Simulation summary

TiTc2Al (Fm-3m, no. 225), (210) slab / r2SCAN meta-GGA / workfunction: 4.06 eV
Pt14CuGe (P4/mmm, no. 123), (100) slab / r2SCAN meta-GGA / γ_surf: 1.81 J m-2
ThNTe (P4/nmm, no. 129) / r2SCAN meta-GGA / mean atomic volume: 23.8 Å^3/atom
Zr5ZnSb2 (I4/mcm, no. 140) / r2SCAN meta-GGA / net spin moment: 0.00 μB/atom
Sr2SiO4 (Pnma, no. 62), (001) slab / G0W0 from r²SCAN, with the vacuum from r²SCAN (remark: from the mean of two faces 0.4 eV apart; about 1.9 eV more on a face of like energy) / IP (G0W0, most stable surface): 6.29 eV / electron affinity χ of the lowest-energy surface from G_0W_0: -0.09 eV
ScAu2 (I4/mmm, no. 139), (112) slab / r2SCAN meta-GGA / workfunction: 3.51 eV
NaSc3Ga4Hf2N10 (R3m, no. 160) / r2SCAN meta-GGA / mean atomic volume: 11.8 Å^3/atom
Hf2Al2PbC3 (R-3m) / r2SCAN meta-GGA / theoretical density: 9.10 g/cm³ / cohesion energy: 6.20 eV/atom / total density of states (TDOS) at EF: 0.392 per eV per atom
LiCuAl2Se4 (I-4) / r²SCAN+rVV10 / B0: 57 GPa
Pr2IrAg (P21/m), no spin / r2SCAN meta-GGA / mean atomic volume: 25.4 Å^3/atom
Mg2ZnBeTe4 (Pc, no. 7) / a search for surface states (r²SCAN+rVV10) (remark: may differ on a face or cut of like energy) / theoretical extent of unoccupied surface states into the band gap: 0.21 eV / theoretical band gap narrowing due to occupied surface states: 0.00 eV / theoretical energy range of the band gap covered by surface states: 0.21 eV
Ca5Zn7Mo6O30 (P1, no. 1) / r2SCAN meta-GGA / net spin moment: 0.00 μB/atom
NaLi2Tl3Cu2In2S10 (C2) / r2SCAN meta-GGA / theoretical density: 4.70 g/cm³ / energy relative to competing phases: 29 meV/atom / cohesion energy: 3.32 eV/atom
NiAs-type BaO (P63/mmc) / r²SCAN+rVV10 / mean specific surface energy of the Wulff polyhedron: 0.84 J m-2 / surface area fraction of the dominant form on the equilibrium crystal shape: 34 % / Wulff shape flatness: 1 / crystal elongation from the Wulff construction: 1.03 / sphericity of the equilibrium crystal shape: 0.96 / 5 nm particle formation energy: -2.690 eV/atom
NaLi2SF (P3m1) / r²SCAN+rVV10 / formation enthalpy: -1.91 eV/atom
Sc3Hf11C13 (R-3m) / r2SCAN meta-GGA (remark: the magnetic order is undecided) / net spin moment: 0.03 μB/atom
LiInO2 (Pnma) / r²SCAN+rVV10 / theoretical band gap: 2.82 eV [experiment: LiInO2 (tetragonal, I41/amd): band gap = 4.0 eV (powder, UV-vis diffuse reflectance)]
Ta3AlC2 MAX phase, face: (0 0 1) / a learned potential, on slabs that it relaxed and DFT didn't / mean surface energy γ of the equilibrium morphology (slabs relaxed by ML force field, not by DFT): 2.78 J m-2 / area fraction of the dominant facet family in the Wulff shape (MLIP-relaxed slabs, no DFT relaxation): 40 % / flatness of the Wulff polyhedron based on surface slabs relaxed only with a machine-learned force field: 1 / equilibrium morphology elongation (slabs optimised with an ML potential, not with DFT): 1.11 / ECS sphericity from MLFF-relaxed slabs without DFT relaxation: 0.93 / Wulff area fraction of {001} from slabs relaxed with a machine-learned potential and not with DFT: 18 %
MnIr3 (P63/mmc, no. 194), (0001) slab / RPBE / E_ads(N) from RPBE: -0.79 eV
HgZn4BeTe6 (C222, no. 21), (011) slab / r²SCAN+rVV10 / γ_surf: 0.42 J m-2
SrIn2S4 (Pnma, no. 62) / the study of doping limits (r²SCAN+rVV10, against HSE06's band edges) / VBM-referenced Fermi energy at the hole-doping limit: 0.43 eV / EC − EF at the n-type doping limit: -0.14 eV
Ba2BiO (I4/mcm, no. 140) / r²SCAN+rVV10 / net spin moment: 0.00 μB/atom
Cu6MnHfSb6F42 (R-3, no. 148) / r²SCANh (remark: the magnetic order is undecided) / max. atomic moment: 4.28 Bohr magnetons / μ0M: 0.07 T
CuNiP2O7 (C2, no. 5) / r²SCAN+U / max. atomic moment: 1.72 Bohr magnetons / μ0M: 0.00 T / FM stabilisation energy against the most favourable competing order: -9 meV per magnetic atom
MnAs (Fm-3m, no. 225) / r2SCAN meta-GGA / FM stabilisation energy against the most favourable competing order: 42 meV per magnetic atom
BiSb4Te2 (P-3m1) / r²SCAN+D4 / theoretical density: 6.91 g/cm³ / energy relative to competing phases: 4 meV/atom / total density of states (TDOS) at EF: 0.04 per eV per atom
Sc5Al (P-6m2, no. 187) / r2SCAN meta-GGA / formation enthalpy: -0.05 eV/atom
AgV2F7 (P-1, no. 2) / r2SCAN meta-GGA / B0: 62 GPa
CrTi4O11 (P21/m, no. 11) / r²SCAN+rVV10 / net spin moment: 0.00 μB/atom
Li2TeO4 (P21/c), (100) surface / HSE06, as a correction to r²SCAN+rVV10 / ionization potential from the HSE06 hybrid functional: 6.36 eV / electron affinity χ of the lowest-energy surface calculated with HSE06: 2.45 eV
CuMg(OH)4 (P21/c, no. 14) / r²SCAN+U+rVV10 / modulus of rigidity (G): 33 GPa / Young's modulus E: 85 GPa
BaCu2GeSe4 (P3121, no. 152) / r2SCAN meta-GGA / theoretical density: 5.41 g/cm³ / energy relative to competing phases: 6 meV/atom / cohesion energy: 3.83 eV/atom [experiment: BaCu2GeSe4 (trigonal, P31): density = 5.462 g/cm³ (single crystal, from X-ray cell)]